Simulation summary

alpha-quartz GeO2 in P3221; DFT (LDA); atomic volume: 12.6 A^3/atom [observed: volume 13.53 Å³/atom (diffraction)]
A15 IrTi$_{3}$; PET-MAD-S 1.6 (machine-learned potential); atomic volume: 15.7 A^3/atom [observed: volume 15.71 Å³/atom (diffraction)]
GeHf$_{2}$O$_{8}$Si in I$\bar{4}$, No. 82, +3% uniaxial deformation along [100]; MACE-MPA-0 (machine-learned potential); atomic volume: 10.4 A^3/atom
NiPtTe$_{2}$ in P$\bar{3}$m1, No. 164; DFT (PBE); atomic volume: 20.3 A^3/atom
L10 CuNi; DFT (PBEsol); atomic volume: 10.8 A^3/atom
AlGaO$_{3}$ in R3, No. 146; SevenNet-0+D3(BJ) (machine-learned potential); atomic volume: 9.2 A^3/atom
LuO$_{8}$ScTa$_{2}$ in P2, No. 3; MACE-MPA-0 (machine-learned potential); atomic volume: 12.3 A^3/atom
Li2Zn in R3m; PW91; atomic volume: 16.8 A^3/atom
orthorhombic zinc monoantimonide, 2 GPa; DFT (LDA); atomic volume: 22.3 A^3/atom [observed: ZnSb (Pbca) at ambient pressure: volume 24.41 Å³/atom (diffraction)]
TaWMo in Fmm2, +3% biaxial strain in the (001) plane; EAM (force field); atomic volume: 16.9 A^3/atom
AlIn$_{4}$P$_{5}$ in Cm, No. 8, -1.5% uniaxial deformation along [010]; DFT (PBEsol); atomic volume: 24.1 A^3/atom
Mg$_{2}$O$_{3}$Zn in P$\bar{3}$m1, No. 164, -0.5% equibiaxial strain in (11$\bar{2}$0); rigid-ion Morse (force field); atomic volume: 9.3 A^3/atom
ZrCl4 in P2/c, -0.75% biaxial strain in the (010) plane; DFT (LDA); atomic volume: 24.6 A^3/atom [observed: unstrained ZrCl4 (P2/c): volume 27.82 Å³/atom (diffraction)]
BiO$_{6}$Pb$_{2}$Ta in Pmm2, No. 25; rVV10; atomic volume: 17.3 A^3/atom
wurtzite CdTe in P63mc; PW91; atomic volume: 36.0 A^3/atom [observed: CdTe (F-43m): volume 34.01 Å³/atom (diffraction)]
CMo$_{2}$N$_{3}$Ru$_{2}$ in P3m1, No. 156, 12 GPa; PET-OMAD-S (machine-learned potential); atomic volume: 9.7 A^3/atom
S$_{4}$Se$_{2}$Sn$_{3}$ in P3m1, No. 156; MACE-MPA-0+D3(BJ) (machine-learned potential); atomic volume: 23.5 A^3/atom
RuSi$_{2}$ in Fm$\bar{3}$m, No. 225; SevenNet-0 (machine-learned potential); atomic volume: 15.3 A^3/atom
AsBiFe$_{2}$K in I4mm, No. 107, +0.75% equibiaxial strain in (100); DFT (PBEsol); atomic volume: 21.3 A^3/atom
AlLuO$_{6}$Sc$_{2}$ in P$\bar{6}$m2, No. 187; PET-OMat-S (machine-learned potential); atomic volume: 12.2 A^3/atom
ZrSi$_{2}$ (zirconium disilicide) in Fddd, No. 70; DFT (r2SCAN); atomic volume: 16.6 A^3/atom [observed: ZrSi2 (Cmcm): volume 16.79 Å³/atom (diffraction)]
Ga2AlN3 in R3, +2.4% biaxial strain in the (0001) plane; DFT (PBE); atomic volume: 11.8 A^3/atom
CsCuNa$_{2}$Te$_{2}$ in P4mm, No. 99; DFT (LDA); atomic volume: 32.8 A^3/atom
AlInSb2 in P-4m2, -0.75% uniaxial strain along [001]; PET-OMAD-S (machine-learned potential); atomic volume: 31.7 A^3/atom
MoNb$_{3}$W$_{4}$ in Cmm2, No. 35; PET-OMat-S (machine-learned potential); atomic volume: 16.9 A^3/atom
AlEu$_{2}$F$_{9}$Fe in P2$_{1}$, No. 4; PBE+U; atomic volume: 14.2 A^3/atom
AgAl$_{3}$ in C2/m, No. 12, relaxed from C2/m; EAM (force field); atomic volume: 16.7 A^3/atom
As$_{3}$Ga$_{4}$P in Pm, No. 6, 2 GPa; PBEsol+D3; atomic volume: 21.5 A^3/atom
tetragonal SrHfO3 in I4/mcm; SevenNet-0+D3(BJ) (machine-learned potential); atomic volume: 13.7 A^3/atom
Fe$_{2}$MnNi$_{5}$Pt$_{4}$ in P4mm, No. 99, -1.5% uniaxial deformation along [001]; PET-OMat-S (machine-learned potential); atomic volume: 12.7 A^3/atom
In$_{4}$SSe$_{3}$ in Pm, No. 6; SevenNet-l3i5+D3(BJ) (machine-learned potential); atomic volume: 29.0 A^3/atom
O$_{4}$RuSrZn in I4mm, No. 107; DFT (r2SCAN); atomic volume: 12.6 A^3/atom